DFT results

formula  symmetry  case  theory  remark  result  measured
potassium lithium yttrium fluoride (KLiYF₅)  P2₁/c, no. 14  (11-1) surface, outermost layer 2 F, subsurface K, from the bulk band edges  r2SCAN meta-GGA  -  electron affinity (EA) -0.26 eV  -
Ba₃Ta₆Si₄O₂₆  P-62m, no. 189  V_{Si}[0], at the Si-rich extreme  r2SCAN meta-GGA  -  formation energy E_f 13.10 eV  -
rock-salt lead monotelluride  -  O_{Te}  r2SCAN+rVV10 with HSE06 band edges  -  no-phonon line energy for hole trapping by the defect in charge state -2 0.80 eV; relaxation energy for hole capture in charge state -2 0.40 eV; average vibrational quantum for hole capture by a center of charge -2 10 meV; lower limit on the Huang–Rhys factor for hole capture by a center of charge -2 40.2; classical energy barrier for hole capture by multiphonon emission at charge -2 0.10 eV; peak photon energy emitted if hole capture by the -2 charge state is radiative 0.40 eV  -
MgZrIrIn  F-43m, no. 216  Sn_{In}  DD-RSH-CAM  -  (+1/0) donor level above the valence band 0.90 eV; (+1/0) donor level below the conduction band 0.01 eV  -
zinc-blende ZnTe  -  Cr hopping between interstitial positions, charge state +1, unpaired electrons: 5  RPA+ on HSE06's orbitals  this method missed its lab check  migration energy for three-dimensional diffusion 0.32 eV  -
D0a MoNi₃(010) surface  -  outermost layer MoNi, subsurface 2 Ni  r2SCAN meta-GGA  -  work function 4.17 eV  -
chalcopyrite AgAlS2  I-42d  S vacancy, in the growth that favours it most  r2SCAN with HSE06 band edges  -  formation energy (charge +2, Fermi level at VBM) 0.14 eV; formation energy (charge 0, Fermi level at VBM) 2.05 eV; formation energy (charge -1, Fermi level at VBM) 4.69 eV; formation energy (charge -2, Fermi level at VBM) 8.60 eV  -
low cordierite Mg₂Al₄Si₅O₁₈(111) surface  -  outermost layer half a layer of O, subsurface O, from the bulk band edges  r2SCAN meta-GGA  -  valence band maximum below the vacuum level 8.24 eV  -
2H-SnS2  P-3m1  Er on Sn's site  r2SCAN+rVV10 with HSE06 band edges  -  number of unpaired electrons outside 4f shells in charge state +1 0.00; number of unpaired electrons outside 4f shells in charge state 0 1; number of unpaired electrons outside 4f shells in charge state -1 0.00  -
alpha-quartz SiO2  P3221  Ga on Si's site next to Sn on Si's site  r2SCAN meta-GGA  some electrons of Ga_Si–Sn_Si(-2) may be the host's own  (-1/-2) double acceptor level above the valence band 6.19 eV  -
BaAg₂GaSn(001) surface  Imm2, no. 44  outermost layer half a layer of Ag, subsurface Ba  r2SCAN meta-GGA  -  work function 3.20 eV  -
La4AsSe3  I4/mmm  (101) surface, ending in half a plane of LaSe over LaSe and LaAs  r2SCAN+rVV10  -  shift of the outer Se atoms toward the vacuum, relative to the slab midplane 0.08 Å; shift of the outer La atoms toward the vacuum, relative to the slab midplane -0.24 Å  -
GeAs₄Te₇  P-3m1, no. 164  V_{Te}, Wyckoff position 2d (1/3, 2/3, 0.65), most favorable growth conditions for the defect  r2SCAN+rVV10 with HSE06 band edges  further charges may be stable  formation energy (charge +2, Fermi level at VBM) 0.57 eV; formation energy (charge 0, Fermi level at VBM) 0.93 eV  -
BaTiO3  Amm2  neutral O vacancy, site 4e at 0.5 0.24 0.27, O-rich  r2SCAN meta-GGA  -  formation energy E_f 5.68 eV  -
HfCuGe  Pnma  (100) surface, ending in Hf over Hf  r2SCAN meta-GGA  -  work function 3.76 eV  -
Na2PaBr6  P42/mnm  -  r2SCAN+rVV10  -  E_above_hull 12 meV atom⁻¹; atomisation energy per atom 3.74 eV/atom; ρ 4.22 g/cm3; ΔH_f (incl. SOC) -1.732 eV/atom  -
YNiPb(101) surface  Pnma, no. 62  outermost layer Y, subsurface YNiPb  r2SCAN meta-GGA  -  shift of the outer Y atoms toward the vacuum, relative to the slab midplane -0.21 Å  -
alpha-Al2O3  R-3c  Hf on Al's site next to Mg on Al's site  HSE06 hybrid DFT  shallow levels aren't counted  highest charge state in which the defect is stable 1 e; minimum stable defect charge q -2 e  -
Ta₄AlC₃ MAX phase  -  -  r2SCAN meta-GGA  -  volume 12.7 Å³/atom  volume 12.64 Å³/atom (293 K, diffraction)
wurtzite gallium mononitride  P6₃mc, no. 186  Zn_{Ga}–Mg_{Ga}  HSE06 hybrid DFT  -  net spin magnetic moment m_s at defect charge 0 2 Bohr magnetons; net spin magnetic moment m_s at defect charge -1 1 Bohr magnetons; net spin magnetic moment m_s at defect charge -2 0 Bohr magnetons  -
double perovskite NaNd₂IrO₆(010) surface  -  outermost layer O, subsurface O, from the bulk band edges  HSE06 hybrid DFT  4f levels left out  electron affinity (EA) 4.08 eV  -
Al₅C₃N(10-10) surface  P6₃mc, no. 186  outermost layer Al₃CN, subsurface Al₄C₄, from the bulk band edges  r2SCAN meta-GGA  -  electron affinity (EA) 3.03 eV  -
MgZn₂O₃(010) surface  Cc, no. 9  outermost layer MgZnO₂, subsurface MgZnO₂, from the bulk band edges  HSE06 hybrid DFT  -  valence band maximum below the vacuum level 6.62 eV  -
NaPbB₅O₉  P2₁/c, no. 14  V_{B}, 4e site, x = 0.41, y = 0.56, z = 0.13, in the growth limit that most favours the defect  r2SCAN with HSE06 band edges  -  defect formation energy E^f for a mid-gap Fermi level 3.08 eV  -
bismuth tetratitanate (Bi₂Ti₄O₁₁)  C2/c, no. 15  Tiᵢ  r2SCAN with HSE06 band edges  further charges may be stable  no-phonon line energy for hole trapping by the defect in charge state 0 2.93 eV; relaxation energy for hole capture in charge state 0 0.52 eV; average vibrational quantum for hole capture by a center of charge 0 73 meV; lower limit on the Huang–Rhys factor for hole capture by a center of charge 0 7.1; classical energy barrier for hole capture by multiphonon emission at charge 0 2.81 eV; peak photon energy emitted if hole capture by the 0 charge state is radiative 2.41 eV  -
4H-carborundum  -  Sc_{Si}–B_{C}  HSE06 hybrid DFT  B_C–Sc_Si(+3) can rearrange into a lower defect; B_C–Sc_Si(+3) has rearranged away from the named sites; B_C–Sc_Si can rearrange into a lower defect  association energy (positive = bound) for Fermi energy at the valence band edge 1.92 eV  -
hexagonal La2O3  P-3m1  Pd on La's site, in the growth that favours it most  r2SCAN with HSE06 band edges  further charges may be stable  defect formation energy E^f for a mid-gap Fermi level 0.97 eV  -
Cu₂CdSnTeSe₃  Cm, no. 8  Hᵢ, growth conditions giving the lowest defect formation energy  r2SCAN+rVV10 with HSE06 band edges  further charges may be stable  defect formation energy E^f for a mid-gap Fermi level 1.47 eV  -
Cd₂ZnS₃  Imm2, no. 44  S_{Cd}, growth conditions giving the lowest defect formation energy  r2SCAN with HSE06 band edges  -  defect formation energy E^f for a mid-gap Fermi level 1.97 eV  -
ordered In₀.₇₅Ga₀.₂₅P(100) surface  P-43m, no. 215  outermost layer half a layer of In, subsurface 2 P, from the bulk band edges  r2SCAN meta-GGA  -  electron affinity (EA) 3.63 eV  -
Ca₂Ge₃O₈  C2/m, no. 12  Oᵢ  r2SCAN with HSE06 band edges  -  FWHM at 300 K of the luminescence from hole capture by a centre of charge -2 0.71 eV  -
antifluorite magnesium methanide  -  Cu_{Mg}  r2SCAN with HSE06 band edges  further charges may be stable  unpaired electron number in the q = 0 state 1; unpaired electron number in the q = -1 state 0.00  -